First-principles data

Sb$_{2}$OS$_{2}$, two-dimensional crystal, in-plane uniaxial ε = +4.8%, ⊥ shortest lattice translation, other dimensions kept constant / PBEsol+D3 / energy relative to the unstrained cell: 7.871 meV/atom / uniaxial stress, positive in tension: 1.163 N/m
MgO, two-dimensional crystal / PBEsol / electron affinity: 2.0 eV
Ti$_{2}$Co$_{3}$Ag in No. 166 / MACE-MPA-0 (machine-learned potential) (remark: without LO-TO splitting) / top optical phonon: 336 cm⁻¹
wurtzite AlSb, biaxially strained by -0.75% in the (10$\bar{1}$0) plane / PBEsol / lattice constant c: 7.106 Å / density: 4.254 g/cm³ / mean distance to the nearest neighbour: 2.658 Å / shortest distance from Sb to its first shell of neighbours: 2.658 Å / longest distance from Sb to its first shell of neighbours: 2.665 Å / strain normal to the (10-10) plane: 0.519 % [measured: unstrained AlSb (F-43m): density = 4.26 g/cm³ (300 K)]
LaTi$_{2}$BiO$_{6}$ in No. 155, biaxially strained by +0.8% in the (0001) plane / SCAN / density of states within about 0.2 eV of the Fermi level: 0.357 states/eV per atom
NaFeO2 in C2/m, -2% biaxial strain in the (001) plane / AM05 / net moment: 0.0 μB per atom [measured: unstrained NaFeO2 (R-3m): saturation moment per atom = 1.25 μB (in a saturating field, pulsed-field magnetization to 25 T)]
SrAgSF in No. 129 / PBEsol / volume: 18 Å³ per atom
Si$_{7}$C$_{6}$Ge in No. 160, at 1.5 GPa / rev-vdW-DF2 / change in volume: -1.106 %
PbCl$_{2}$, two-dimensional crystal, using the PbBr$_{2}$ cell parameters / HSE06@PBE / calculated smallest direct gap: 4.728 eV
CaMnBi$_{2}$ in No. 129 / PET-OMat-S (machine-learned potential) / volume: 28 Å³ per atom [measured: volume = 28.05 Å³/atom (diffraction)]
GeGa2Te4 in I-4m2, at 4 GPa / LDA / calculated band gap: 0.0 eV
Ga$_{3}$P$_{2}$As in No. 156 / PBE / energy of formation: -0.4 eV per atom